First-principles data

LaGa3O6 (010) surface (C2/c, #15) | r2SCAN meta-GGA | surface energy γ: 1.10 J m⁻²
Sc2NbC2N (P-3m1) | Meep, on r2SCAN | wire-grid PER at 248 nm: 41.9 dB | transmission of the wire grid at 248 nm: 41 %
ZrWRe2N6 (R3, #146) | r2SCAN meta-GGA | Λ at κ_cum/κ_L = 0.5 (r2SCAN phonon BTE, 300 K): 10.5 nm | r2SCAN BTE 4ph share of heat-carrying phonon scattering at room temperature: 5.7 %
Hf4ZrAl3C7 (P3m1) | r2SCAN meta-GGA | volume per atom: 12.2 Å^3/atom
tetradymite-type Sb2Te2Se | HSE06 hybrid DFT | calculated minimum direct band gap: 0.35 eV [experiment: band gap = 0.34 eV (296 K, optical transmission)]
La4LuBiV6O24 (I-4m2, #119) | r2SCAN meta-GGA | E_f: -3.07 eV per atom
barium platinate (P63cm, #185) | r2SCAN meta-GGA | volume per atom: 15.5 Å^3/atom
ZnGa2GeN4 (Pc), (110) surface | r2SCAN meta-GGA (remark: may be polar) | surface energy γ: 1.81 J m⁻²
ScCr2Nb3O12 (P2/c) | PBEsol+U, of the electrons alone, at long wavelengths | refractive index n: 2.504 | linear birefringence: 0.123
YTh3C2As2 (R-3m, #166) | r2SCAN meta-GGA | volumetric mass density: 8.85 g/cm³ | atomisation energy per atom: 6.42 eV per atom | DOS(E_F): 0.201 per eV per atom
Cs2CuVO4 (C2/m) | r2SCAN+U | volumetric mass density: 4.10 g/cm³ | E_hull (compound itself excluded from the hull): 22 meV/atom
RaZrSe3 (P63cm, #185) | r2SCAN+rVV10 | E_f: -1.90 eV per atom